When NbO (Pm-3m) is measured, the volume is 12.44 Å³/atom (diffraction). According to r2SCAN, cubic NbO (niobium monoxide) (space group Pm-3m) (no spin) has a cell volume per atom of 12.5 Å^3/atom.

According to r2SCAN+U, VWO4 (space group Pbcn) has a cell volume per atom of 10.6 Å^3/atom.

Measurements on Rb2SnO2 (P212121) find a volume of 24.10 Å³/atom (diffraction). According to r2SCAN, orthorhombic Rb2SnO2 (space group P2_12_12_1) has a cell volume per atom of 24.4 Å^3/atom.

In the lab, Mo2FeB2 (P4/mbm) shows a volume of 10.60 Å³/atom (diffraction). At the r2SCAN level, tetragonal Mo2FeB2 (molybdenum iron boride) (space group P4/mbm) shows a cell volume per atom of 10.5 Å^3/atom.

According to r2SCAN, orthorhombic Sc3IrO7 (space group C222_1) has a cell volume per atom of 11.2 Å^3/atom.

At the r2SCAN level, TbCoC (space group P42/mmc) shows a cell volume per atom of 15.3 Å^3/atom.

At the HSE06 level, triclinic La8V7TcO32 (space group P1) shows a cell volume per atom of 14.0 Å^3/atom.

According to PBEsol, hexagonal Ti3SnN2 (space group P6_3/mmc) has a cell volume per atom of 12.4 Å^3/atom.

Experimentally, CdS (F-43m) has a volume of 24.81 Å³/atom (diffraction). According to HSE06, rock salt cadmium sulfide (space group Fm-3m) has a cell volume per atom of 20.3 Å^3/atom.

According to r2SCAN+rVV10, orthorhombic Er3O2F5 (space group Pnma) has a cell volume per atom of 12.2 Å^3/atom.

At the r2SCAN level, Y5Ir3 (space group P4/ncc) shows a cell volume per atom of 23.6 Å^3/atom.

According to r2SCAN, hexagonal Hf5Si3 (space group P6_3/mcm) has a cell volume per atom of 18.3 Å^3/atom.

According to HSE06+D3, monoclinic Al4(P2S6)3 (space group C2) has a cell volume per atom of 19.5 Å^3/atom.

As measured, YB12 (Fm-3m) has a volume of 8.11 Å³/atom (diffraction). According to r2SCAN+rVV10, cubic YB12 (yttrium dodecaboride) (space group Fm-3m) has a cell volume per atom of 8.1 Å^3/atom.

At the r2SCAN level, orthorhombic CaCu6Ga6 (space group Immm) shows a cell volume per atom of 14.4 Å^3/atom.

At the rev-vdW-DF2 level, monoclinic ScGa7Se20 (space group Cm) shows a cell volume per atom of 25.2 Å^3/atom.

At the r2SCAN level, orthorhombic MnNi3Ga (space group Immm) shows a cell volume per atom of 11.6 Å^3/atom.

According to PBEsol, monoclinic YZr5N6 (space group C2/m) has a cell volume per atom of 12.1 Å^3/atom.

According to r2SCAN+rVV10, Ag3BiTe4 (space group C2/m) has a cell volume per atom of 27.3 Å^3/atom.

At the r2SCAN level, tetragonal Nd5Ir2Bi (space group I4/mcm) shows a cell volume per atom of 28.3 Å^3/atom.

As measured, Ba3MgNb2O9 (P-3m1) has a volume of 13.65 Å³/atom (diffraction). According to r2SCAN, 1:2 ordered perovskite barium magnesium niobate has a cell volume per atom of 13.7 Å^3/atom.

According to r2SCAN, CuGeAs2 (space group I-42d) has a cell volume per atom of 21.2 Å^3/atom.

At the r2SCAN+rVV10 level, tetragonal BaAg6Sn2 (space group P4/mmm) shows a cell volume per atom of 22.4 Å^3/atom.

At the r2SCAN+U level, tetragonal ZnMnSnO4 (space group P4_122) shows a cell volume per atom of 12.1 Å^3/atom.

At the r2SCAN+rVV10 level, orthorhombic Sc4GaS6 (space group Cmcm) shows a cell volume per atom of 19.9 Å^3/atom.

At the r2SCAN level, cubic CaGdPt4 (space group F-43m) shows a cell volume per atom of 18.7 Å^3/atom.

At the r2SCAN level, rhombohedral SmGeO (space group R-3m) shows a cell volume per atom of 18.9 Å^3/atom.

At the r2SCAN level, Sc32GeSb31 (space group Im-3m) shows a cell volume per atom of 23.6 Å^3/atom.

According to HSE06, hexagonal ordered Sc1.5Al0.5N (space group P6_3/mmc) has a cell volume per atom of 14.5 Å^3/atom.

According to PBEsol, trigonal Y2ZrN3 (space group P-3m1) has a cell volume per atom of 13.3 Å^3/atom.

At the r2SCAN level, CaPt5 (space group P6/mmm) shows a cell volume per atom of 18.1 Å^3/atom.

According to r2SCAN, monoclinic La2Bi2Ti3O12 (space group Pc) has a cell volume per atom of 12.8 Å^3/atom.